Computed values

Compound & Symmetry & Case & experiment & Theory & Remark & Result \\
\hline
BaCaTi$_{2}$O$_{6}$ & Amm2 & -1.5% (001) biaxial strain & - & PET-MAD-S 1.6 (machine-learned potential) & - & energy relative to the unstrained cell 6.217 meV/atom; mean in-plane stress, positive in tension -5.573 GPa \\
B20 cobalt monosilicide & P2$_1$3 & ε$_{biax}$ = +1% in the (001) plane, all other strains zero & - & PBEsol & - & lowest optical phonon at the zone centre (negative if imaginary) 188.4 cm⁻¹ \\
trigonal GdBGeO$_5$ & P3$_1$ & - & - & PBE+U & - & net magnetic moment 0.88 μB per atom \\
trigonal lanthanum lutetium oxide (LaLuO$_3$) & P3m1 & biaxial ε$_∥$ = +1.2%, (0001) plane & LaLuO3 (Pnma): optical gap = 5.6 eV (at an unstated temperature, on a single crystal) & HSE06@PBE & - & computed smallest direct gap 5.991 eV \\
cubic SnTiSrBaO$_6$ & F$\bar{4}$3m & - & - & MACE-MPA-0 (machine-learned potential) & - & lowest optical phonon at the zone centre (negative if imaginary) -65.71 cm⁻¹ \\
MgBe2N2 & P-3m1 & - & volume = 7.70 Å³/atom (diffraction) & PET-OMat-S (machine-learned potential) & - & volume 7.7 Å³ per atom \\
orthorhombic Ti$_2$SnBaO$_6$ & Pmm2 & - & - & r2SCAN & - & hole mass (harmonic mean over directions) 1.417 m_e \\
monoclinic AlGa$_3$As$_2$P$_2$ & Cm & - & - & r2SCAN & without LO-TO splitting & highest zone-center phonon frequency 432 cm⁻¹ \\
hexagonal germanium dioxide & - & biaxial ε$_∥$ = +1%, (0001) plane & - & revPBE & doubtful & hole mass (harmonic mean over directions) 4.308 m_e \\
tetragonal PbSc$_2$SrO$_6$ & P4/mmm & pressurized to 3 GPa & - & PBE & - & density of states within about 0.2 eV of the Fermi level 0.978 states/eV per atom \\
hexagonal AuMg$_3$ & P6$_3$/mmc & biaxial ε$_∥$ = +0.8%, (0001) plane & - & PBE & - & computed band gap 0.00 eV \\
α-tantalum hemicarbide & - & pressurized to 5 GPa & - & PBE & - & density of states within about 0.2 eV of the Fermi level 0.234 states/eV per atom; Drude plasma energy (mean over directions) 3.611 eV; Drude plasma energy (in the basal plane) 3.470 eV; Drude plasma energy (along c) 3.877 eV; resistivity times mean free path, ρλ (mean over directions) 22.67 10⁻¹⁶ Ω m²; resistivity times mean free path, ρλ (in the basal plane) 24.49 10⁻¹⁶ Ω m² \\
rhombohedral CaB$_2$PtO$_6$ & R$\bar{3}$ & - & - & SCAN & doubtful & hole mass (harmonic mean over directions) 2.156 m_e \\
monoclinic Ta$_2$Sc$_5$LuO$_{14}$ & C2 & biaxial ε$_∥$ = +1.2%, (001) plane & - & PET-MAD-S 1.6+D3(BJ) (machine-learned potential) & - & volume 11.7 Å³ per atom \\
Sn2Si3 & Cm & - & - & PBE & - & density of states within about 0.2 eV of the Fermi level 0.049 states/eV per atom \\
hexagonal PbCdSc$_4$ & P$\bar{6}$m2 & uniaxial strain ε = +1% along [1$\bar{1}$00] & - & PBEsol & - & mean transverse strain -0.327 % \\
CrTeO6 & P4mm & at 20 GPa & - & PBEsol & - & lattice constant a 5.015 Å; lattice constant c 3.702 Å; density 4.916 g/cm³; mean distance to the nearest neighbour 1.722 Å; shortest distance from Cr to its first shell of neighbours 1.557 Å; longest distance from Cr to its first shell of neighbours 1.557 Å \\
CrCuInAl & P4mm & - & - & PBE & not the ground state & volume 15.6 Å³ per atom \\
cubic perovskite BaGeO3 & Pm-3m & - & BaGeO3 (hexagonal): density = 4.73 g/cm³ & r2SCAN & - & lattice constant a 3.921 Å; density 7.108 g/cm³; mean distance to the nearest neighbour 2.123 Å; shortest distance from Ge to its first shell of neighbours 1.960 Å; longest distance from Ge to its first shell of neighbours 1.960 Å \\
trigonal magnesium germanium nitride (MgGeN$_2$) & P3m1 & - & MgGeN2 (Pna21): density = 4.41 g/cm³ (X-ray density, X-ray powder diffraction) & PBE & - & lattice constant a 3.244 Å; lattice constant c 5.411 Å; density 4.207 g/cm³; mean distance to the nearest neighbour 1.893 Å \\
monoclinic NiP$_2$SiSe$_6$ & C2 & - & - & rev-vdW-DF2 & - & formation energy -0.05 eV per atom \\
orthorhombic TiCO$_4$ & Cmmm & - & - & PBEsol & without LO-TO splitting & highest zone-center phonon frequency 875 cm⁻¹ \\
ZnCdGa4Se8 & C2 & on the lattice of ZnCdAl4Se8 & - & PBEsol & - & computed smallest direct gap 1.359 eV \\
ScNiO3 & R3 & - & - & PBEsol & doubtful: the cells may be in different spin or electronic states, so their differences needn't come from the stated change & density 4.948 g/cm³; mean distance to the nearest neighbour 1.957 Å; lattice constant a 5.116 Å; lattice constant c 13.47 Å; mean distance from the Sc site to its 6 nearest neighbours 2.118 Å \\